First-principles data

Q: What does r2SCAN+rVV10 give for rhombohedral Cr$_{4}$V$_{3}$ [R3m]?
A: The density of electronic states g(E) within roughly 0.4 eV on either side of the Fermi level is 0.809 states/eV per atom.

Q: What does HISS give for cubic MgBa$_{3}$O [Pm$\bar{3}$m]?
A: The density of electronic states g(E) within roughly 0.4 eV on either side of the Fermi level is 0.734 states/eV per atom.

Q: What does r²SCAN give for Ni2Si [P4/nmm]?
A: The average volume per atom is 11.2 Å^3/atom.
Experimentally, Ni2Si (P63/mmc) has a volume of 10.22 Å³/atom (diffraction).

Q: What does PBEsol give for an aluminum atom occupying a nickel lattice site in hexagonal trinickel silicide [P6$_{3}$/mmc] (1-in-18 replacement)?
A: The ΔE$_{sub}$ is -0.39 eV.

Q: What does PBEsol give for Cs<sub>2</sub>TaF<sub>2</sub>Br<sub>4</sub> (110) [C2/m] (t<sub>film</sub> = 18.3 Å)?
A: The work function φ is 3.36 eV.

Task: estimate the PBEsol result for orthorhombic UNa$_{2}$TeO$_{7}$ [Ama2].
Answer: lattice constant a 7.562 Å, cell length b 10.38 Å and unit-cell parameter c 7.575 Å

Q: What does PBEsol give for tetragonal PdFe$_{3}$Ti$_{4}$ [P4/mmm]?
A: The density of electronic states g(E) within roughly 0.4 eV on either side of the Fermi level is 0.900 states/eV per atom, the spin polarisation of the electronic states near the Fermi level is 14.11 % and the maximum local spin moment is 0.458 μB.

Q: What does HLE16 give for a cadmium atom occupying an yttrium lattice site in monoclinic YSrF$_{5}$ [C2/c] (1-in-4 replacement)?
A: The net spin magnetic moment per cell is 0.997 μB and the maximum local spin moment is 0.469 μB.

Task: estimate the GFN1-xTB (tight binding) result for an aluminum atom occupying a titanium lattice site in anti-CdI2-type dititanium oxide [P$\bar{3}$m1] (1-in-18 replacement).
Answer: density of electronic states g(E) within roughly 0.4 eV on either side of the Fermi level 2.537 states/eV per atom

Q: What does r²SCAN give for a neutral vacant oxygen site (next to 1 Hf and 1 Zr) in trigonal ZrHf$_{2}$Ba$_{3}$O$_{9}$ [P$\bar{3}$m1] (45-site supercell)?
A: The mean outward displacement of first-shell atoms from the defect site is 0.008 Å and the largest displacement magnitude among host-lattice atoms is 0.035 Å.

Task: estimate the PBEsol result for trigonal Zn$_{2}$TiHf$_{7}$Ge$_{2}$C$_{4}$ [P3m1] (dopant pair: middle).
Answer: density of electronic states g(E) within roughly 0.4 eV on either side of the Fermi level 0.442 states/eV per atom and pair interaction energy E$_{int}$ (negative values indicate attraction) 0.022 eV

Task: estimate the r²SCAN result for the (1 1 0) facet of orthorhombic Al$_{3}$PAsSb [C222$_{1}$] (slab thickness = 11.0 Å).
Answer: surface energy σ 1.32 J/m^2

Q: What does HSE06 give for a neutral Ir-on-Si antisite (next to 8 Ru) in Ru7IrSi8 [Fmmm] (32-atom cell) (remark: doubtful)?
A: The density of electronic states g(E) within roughly 0.4 eV on either side of the Fermi level is 0.225 states/eV per atom.

Q: What does PBEsol give for antiperovskite Cu$_{4}$N?
A: The density of electronic states g(E) within roughly 0.4 eV on either side of the Fermi level is 0.338 states/eV per atom.

Task: estimate the r²SCAN result for the (10$\bar{1}$0) facet of trigonal Sn$_{6}$AuPt$_{2}$ [P$\bar{3}$1m] (slab thickness = 5.8 Å).
Answer: theoretical energy band gap 0.00 eV

Task: estimate the HSE06 result for the (1 1 0) facet of tetragonal Ga$_{4}$Ag$_{5}$ [I4/mmm] (slab thickness = 7.0 Å) (remark: doubtful: it includes the strain energy of another functional's geometry).
Answer: surface energy σ 0.51 J/m^2

Task: estimate the HSE06 result for the (100) surface of D022 NbAl3 [I4/mmm] (9.6 Å film).
Answer: work function φ 4.36 eV

Q: What does SCAN0 give for a tungsten atom occupying an indium lattice site in h-yttrium indium oxide (1-in-6 replacement) (remark: doubtful)?
A: The theoretical maximum bandgap in the neighbourhood of the Fermi energy is 1.876 eV.
In the lab, undoped YInO3 (P63cm) shows a band gap of 3.8 eV (powder, diffuse reflectance edge).

Task: estimate the HISS result for the (10$\bar{1}$0) facet of hexagonal Al$_{3}$ZnCa$_{3}$Ge$_{2}$ [P$\bar{6}$2m] (slab thickness = 18.1 Å).
Answer: work function φ 2.89 eV

Task: estimate the vdW-DF-cx result for orthorhombic Sc$_{2}$SbS [Pnma] (remark: doubtful: it includes the strain energy of another functional's geometry).
Answer: ΔH$_{f}$ -1.60 eV atom⁻¹

Q: What does PBEsol give for hexagonal YCaS$_{2}$ [P6$_{3}$/mmc] (remark: without LO-TO splitting)?
A: The highest-frequency Γ mode without LO–TO splitting is 299 1/cm.

Q: What does r2SCAN+SOC give for a neutral Ti-on-Ge antisite in TiIrGe [Pnma] (24-atom cell, from the pure elements) (remark: doubtful: it includes the strain energy of another functional's geometry)?
A: The defect formation enthalpy ΔH$_{f}$ is 0.93 eV.

Task: estimate the PBEsol+DMFT result for a nitrogen atom occupying an oxygen lattice site (site 3 of 3) in monoclinic Cr$_{3}$NaO$_{8}$ [C2/m] (1-in-24 replacement).
Answer: largest paramagnetic-state d-shell local moment at long times 2.793 μB and largest unscreened (instantaneous) d-shell local moment 2.990 μB

Task: estimate the HSE06 result for the (110) surface of HfIr5Al4 [P4/mmm] (8.4 Å film).
Answer: theoretical energy band gap 0.00 eV